Formula; Symmetry; Functional; Calculated bandgap [eV]; measured
scandium vanadate; P2/c; HSEsol; 3.27; ScVO4 (I41/amd): optical gap 3.49 eV (77 K, lowest band of the luminescence excitation spectrum)